ordered Si0.5Ge0.5 in P-3m1 by PBE (remark: without LO-TO splitting) => highest zone-center phonon frequency 469 cm⁻¹ [experimental value: Si0.5Ge0.5 (diamond-type random alloy, Fd-3m): highest zone-centre phonon 490 cm⁻¹ (film, 300 K, Raman scattering)]
Ir2PtCuAl8 in C222, +2.4% uniaxial strain along [001] by PBEsol => volume 15.7 Å³ per atom
SnInNi in P3m1 by PBEsol => density 8.346 g/cm³, mean distance to the nearest neighbour 2.586 Å, lattice constant a 3.308 Å, lattice constant c 6.135 Å, mean distance from the Ni site to its 6 nearest neighbours 2.596 Å
WBC in P-6m2 by PBEsol => volume 9.0 Å³ per atom
B2 CuZr, (001) in-plane biaxial strain of +1.5% by PBE => density of states within about 0.2 eV of the Fermi level 1.409 states/eV per atom, mean Fermi velocity 2.898 10⁵ m/s, energy relative to the unstrained cell 0.809 meV/atom
SnHgSe2 in R-3m by LDA (remark: without LO-TO splitting) => highest zone-center phonon frequency 141 cm⁻¹
WC-type NbN by PBEsol => density of states within about 0.2 eV of the Fermi level 0.118 states/eV per atom, shear modulus (Hill average) 228.6 GPa, Young's modulus (Hill average) 560.5 GPa, elastic constant C11 608.0 GPa, elastic constant C12 223.5 GPa, elastic constant C13 149.5 GPa [experimental value: NbN (hexagonal epsilon, P63/mmc): shear modulus 201 GPa (ceramic, 300 K, ultrasonic measurements), Young's modulus 510 GPa (ceramic, 300 K, ultrasonic measurements)]
As in Pm-3m by PBE+D3(BJ) => volume 19.6 Å³ per atom [experimental value: As (R-3m): volume 21.52 Å³/atom (299 K, diffraction)]
ThSbTe in P4/nmm, (100) in-plane biaxial strain of +2% by LDA => energy relative to the unstrained cell 6.345 meV/atom, mean in-plane stress, positive in tension 1.856 GPa
CdSn5O6 in Cm, +1.5% uniaxial strain along [100], other dimensions held by PBE+D3(BJ) => mean distance to the nearest neighbour 2.206 Å, shortest distance from O to its first shell of neighbours 2.162 Å, longest distance from O to its first shell of neighbours 2.333 Å
BiCl in C2/m by rev-vdW-DF2 => volume 31.3 Å³ per atom
ordered SnSe0.5Te0.5 in Pmn2_1, lattice parameters set to Ge2SeTe values by r²SCAN => density of states within about 0.2 eV of the Fermi level 0.058 states/eV per atom
AlLaK2Te4 in C2/m by PBE => shear modulus (Hill average) 14.84 GPa, Young's modulus (Hill average) 37.43 GPa, Poisson's ratio (Hill average) 0.261, longitudinal speed of sound in a polycrystal 3.247 km/s, transverse speed of sound in a polycrystal 1.845 km/s
AlN, (0001) in-plane biaxial strain of +0.75% by MEAM (force field) => energy relative to the unstrained cell 1.288 meV/atom, mean in-plane stress, positive in tension 2.582 GPa
Sn3Cu in Pm-3m by PBEsol => volume 22.6 Å³ per atom
Co8RuPd in P2/m, -3% biaxial strain in (010), no Poisson relaxation by rev-vdW-DF2 => net magnetic moment 1.13 μB per atom